First-principles data

We ran r²SCAN on Fe5Ni6Al in Immm (-0.75% uniaxial strain along [001]) and found that its net spin moment is 1.43 Bohr magnetons per atom.
We ran HSE on cubic CdPo in F-43m and found that its atomic volume is 38.6 Å^3/atom. Experiment gives it a volume of 37.01 Å³/atom (diffraction).
We ran PET-OMAD-S (machine-learned potential) on cubic TaMo15 in Pm-3m and found that its longitudinal acoustic velocity (polycrystalline average) is 5.872 km/s, its shear sound speed (polycrystalline) is 2.894 km/s and its Debye temperature from elastic wave velocities is 388.3 K.
When monoclinic NaAgMnTe2 in Cm is calculated with GGA-PBEsol, the highest spin moment of any atom is 4.065 μ_B.
We ran LDA on trigonal Sr3Cu2Zn2Sb4 in P-3m1 and found that its atomic volume is 24.9 Å^3/atom.
We ran DD-RSH-CAM on Cl in C2/m and found that its calculated minimum direct band gap is 5.101 eV.
When rutile VO2 in P42/mnm (+2.4% uniaxial strain along [110], other dimensions held) is calculated with GGA-PBEsol, the mean density of states in a window of roughly ±0.2 eV centred on E_F is 0.525 states/eV per atom, the DOS spin polarization near E_F is 83.92 %, the highest spin moment of any atom is 1.047 μ_B, the strain energy per atom is 8.238 meV/atom and the stress along the uniaxial loading direction (positive for tension) is 11.43 GPa.
We ran SevenNet-l3i5 (machine-learned potential) on trigonal SrSbAsO6 in P312 ([1-100]–[0001] shear strain: +1.5%) and found that its strain energy per atom is 0.370 meV/atom and its shear stress is 0.564 GPa.